Calculated properties

At the r²SCAN level, Mg₂TiO₄ (space group Imma) (-2.4% biaxial strain in the (010) plane) shows an effective mass of electrons of 1.74 mₑ. According to PBEsol+SOC, NpCl₄ (space group I4₁/amd) has a maximum local spin moment of 2.756 μB and a magnitude of the largest atomic orbital magnetic moment of 3.614 μB. According to PBEsol, GaAl₅P₅Sb (space group P3m1) has a mean atomic volume of 21.7 Å3/atom. At the SevenNet-l3i5 (machine-learned potential) level, BaFeGeO₆ (space group P312) shows a mean atomic volume of 14.3 Å3/atom. At the PBEsol level, PbCd3Te4 (space group R3m) shows an effective mass of electrons of 0.16 mₑ. According to HSE06+D3, AsOFCl₂ (space group P2₁/c) has a mean atomic volume of 24.3 Å3/atom. At the MGGAC level, SrAuS₂ (space group C2/m) shows an effective mass of electrons of 0.29 mₑ. According to r2SCAN+D3(BJ), CdAl2SnO6 (space group P-3m1) (+1% biaxial strain in the (0001) plane) has a strain perpendicular to the (0001) plane of -2.844 %. At the r²SCAN level, VWMoMn (space group P4₂/mmc) (+1% uniaxial strain along [001], other dimensions held) shows a mean nearest-neighbour distance of 2.631 Å, a min. Mn–1NN distance of 2.631 Å and a first-shell Mn bond distance (max.) of 2.631 Å. At the MS-PBEl level, Ca₂RuTaO₆ (space group C2/m) shows a calculated band gap of 0.00 eV. At the optB88-vdW level, Ga₂Al₂N₃P (space group Cm) (+2% uniaxial strain along [001]) shows a N(E) within ~0.2 eV of E_F of 0.040 states/eV per atom. According to vdW-DF-C09, BaRh₃Zn₂ (space group P6/mmm) (-3.6% biaxial strain in the (0001) plane) has a strain-induced change in total energy of 34.83 meV/atom and an average in-plane stress (tensile positive) of -9.438 GPa. At the LDA level, Mn3Si2Te6 (space group P-31c) (at 6 GPa) (remark: not the ground state) shows a calculated band gap of 0.00 eV. According to PBEsol, Ba₂ZrSnO₆ (space group P4/mmm) has a calculated band gap of 2.35 eV. Experiment gives BaZr0.5Sn0.5O3 (alloy, Pm-3m) a band gap of 4.2 eV (UV-vis diffuse reflectance at room temperature). According to r²SCAN, K₂AuCuSe₂ (space group C2/m) has a θ_D from elastic constants of 142.2 K. At the r²SCAN level, MoN (space group P6₃/mmc) shows a mean atomic volume of 10.0 Å3/atom. When MoN (P63mc) is measured, the volume is 10.01 Å³/atom (diffraction). According to WC, HfCuIn (space group P6̄2m) (+1.5% biaxial strain in the (0001) plane) has a N(E) within ~0.2 eV of E_F of 0.405 states/eV per atom. At the DD-r2SCANH level, Ge₆H₁₆O₄P₂ (space group P1̄) shows a calculated smallest valence-to-conduction band gap at the same k-point of 5.337 eV. At the HSE06 level, ZrMnPd6 (space group P4/mmm) shows a N(E) within ~0.2 eV of E_F of 0.293 states/eV per atom, a spin polarisation in the vicinity of the Fermi level of -8.53 % and a maximum local spin moment of 4.539 μB. According to MACE-MPA-0 (machine-learned potential), Ni4Cu5Al3 (space group P3m1) has a mean atomic volume of 11.9 Å3/atom. According to HISS, CdFe₃O₄ (space group R3̄m) has a maximum local spin moment of 3.519 μB. According to RPA@r2SCAN, Al₂SiO (space group I4̄2d) has a heat of formation of -1.02 eV per atom. According to PBEsol+U, AgBi₃O₆ (space group P2/m) (on the lattice of CuBi3O6) has a direction-averaged hole mass m_h (harmonic mean) of 2.932 mₑ. At the SevenNet-l3i5+D3(BJ) (machine-learned potential) level, InGaPSb (space group R3m) shows a mean atomic volume of 27.0 Å3/atom. According to rMS-RPBEl, TaMn₂Ga (space group P4/mmm) (+2.4% biaxial strain in the (001) plane) has a mean atomic volume of 13.5 Å3/atom. According to GFN1-xTB (tight binding), NbS₂ (space group P6̄m2) (remark: doubtful: it relaxed to a cell whose proportions differ from the given one's by over 8%) has a mean atomic volume of 15.7 Å3/atom. According to M06-SX, Pb₃CdSSe₃ (space group Imm2) (+2% uniaxial strain along [100]) has a calculated smallest valence-to-conduction band gap at the same k-point of 1.719 eV. According to HSE06, HfZrTi2O8 (space group P-42m) has an onset of the high-absorption region (α ≥ 10/μm) of 4.192 eV, a reflectivity R(λ = 589 nm) of 15.69 %, a n(589 nm) of 2.312, an extinction coefficient k at 589 nm of 0.000, a n(193 nm) of 2.636 and an extinction coefficient k at 193 nm of 1.045. According to r²SCAN, BaIn3 (space group Pm-3m) (remark: doubtful) has a ⟨v_F⟩ of 7.367 10⁵ m/s. At the r²SCAN level, SrZnYTaO6 (space group F-43m) (remark: doubtful) shows a direction-averaged hole mass m_h (harmonic mean) of 0.705 mₑ. According to r²SCAN, MnAu3In (space group P21/m) has a heat of formation of -0.25 eV per atom. According to SevenNet-0 (machine-learned potential), Li₂TaBiO₆ (space group R3) has a bulk modulus K of 90 GPa.